DFT results

Task: estimate the HSE result for CdLa₃O (Pm-3m, no. 221) (+2% uniaxial strain along [110]).
Answer: energy relative to the unstrained cell 3.128 meV/atom and uniaxial stress, positive in tension 1.875 GPa

Q: What does GGA-PBEsol give for Mg₄ZnS₅ (I-4m2, no. 119)?
A: The volume is 21.9 Å³/atom.

Q: What does HSE03 give for RuNi2Cu (P-6m2) (+0.5% biaxial strain in the (11-20) plane)?
A: The density of states within about 0.2 eV of the Fermi level is 0.687 states/eV per atom, the mean Fermi velocity is 4.853 10⁵ m/s, the energy relative to the unstrained cell is 0.654 meV/atom and the mean in-plane stress, positive in tension is 1.718 GPa.

Task: estimate the GW (G0W0 from r2SCAN) result for TiAuAl (F-43m, no. 216).
Answer: theoretical band gap 0.91 eV

Task: estimate the GGA-PBEsol result for Zr₃Nb₂WN₆ (P3m1, no. 156).
Answer: theoretical band gap 0.00 eV

Task: estimate the GGA-PBEsol result for Co₄PtNi (P6/mmm, no. 191) (remark: without LO-TO splitting).
Answer: highest zone-center phonon 295 cm-1

Q: What does PBEsol+D3 give for Cs₂SnCl₅I (I4mm, no. 107)?
A: The theoretical band gap is 1.46 eV.

Task: estimate the MS2 result for CaPtP (P-6m2, no. 187).
Answer: density of states within about 0.2 eV of the Fermi level 0.398 states/eV per atom and mean Fermi velocity 6.832 10⁵ m/s

Q: What does GGA-PBEsol give for L12 TiPd₃ (-0.75% biaxial strain in the (111) plane) (remark: without LO-TO splitting)?
A: The highest zone-center phonon is 231 cm-1.

Task: estimate the MS-PBEl result for TaMo (Cmme, no. 67).
Answer: volume 16.6 Å³/atom

Q: What does PET-OMAD-S (machine-learned potential) give for Cu₂Al₂SeS₃ (C2, no. 5) (-1% uniaxial strain along [010])?
A: The lowest optical phonon at the zone centre (negative if imaginary) is 65.56 cm⁻¹.

Q: What does rMS-RPBEl give for titanium(II) selenide (P6₃/mmc, no. 194) (-0.5% uniaxial strain along [0001])?
A: The volume is 17.1 Å³/atom.
In experiments on unstrained TiSe (P63/mmc), the volume is 17.06 Å³/atom (diffraction).

Q: What does MACE-MPA-0 (machine-learned potential) give for Mg₂Pb₂SnS₅ (R3m, no. 160) (remark: without LO-TO splitting)?
A: The highest zone-center phonon is 291 cm-1.

Task: estimate the PET-OMAD-S (machine-learned potential) result for rubidium tin tribromide (R-3c, no. 167).
Answer: highest zone-centre vibration of the computed cell 151.1 cm⁻¹

Task: estimate the PET-MAD-S 1.6 (machine-learned potential) result for In₂AlNAs₂ (P3m1, no. 156).
Answer: volume 22.0 Å³/atom

Q: What does r²SCAN give for La₄Ag₃Zn (P4/mmm, no. 123)?
A: The lowest optical phonon at the zone centre (negative if imaginary) is 37.06 cm⁻¹.

Task: estimate the HSE result for ZrNb₃C₄ (Pmmm, no. 47).
Answer: density of states within about 0.2 eV of the Fermi level 0.286 states/eV per atom

Task: estimate the GGA-PBEsol result for Hf₃NbBi₂P₂ (P3m1, no. 156) (on the lattice of Hf3ZrBi2P2) (remark: without LO-TO splitting).
Answer: highest zone-center phonon 393 cm-1

Task: estimate the r²SCAN result for InAl₃N₃P (P3m1, no. 156).
Answer: volume 13.9 Å³/atom

Q: What does GGA-PBEsol give for TiRu₆Rh (Fm-3m, no. 225) (remark: without LO-TO splitting)?
A: The highest zone-center phonon is 237 cm-1.

Task: estimate the r2SCAN+SOC result for TaAgGa (P4/nmm, no. 129).
Answer: volume 17.1 Å³/atom

Task: estimate the GGA-PBEsol result for LiTiNO (Pmmn) (remark: doubtful).
Answer: electron effective mass 0.82 m_e

Task: estimate the r²SCAN result for Sn₂Si₂CGe₃ (Amm2, no. 38) (at 2 GPa).
Answer: lattice constant a 3.818 Å, lattice constant b 7.875 Å, lattice constant c 11.18 Å, density 5.174 g/cm³, mean distance to the nearest neighbour 2.264 Å and shortest distance from Ge to its first shell of neighbours 2.325 Å

Task: estimate the r²SCAN result for Ru2Ni (P-62m).
Answer: formation energy 0.13 eV/atom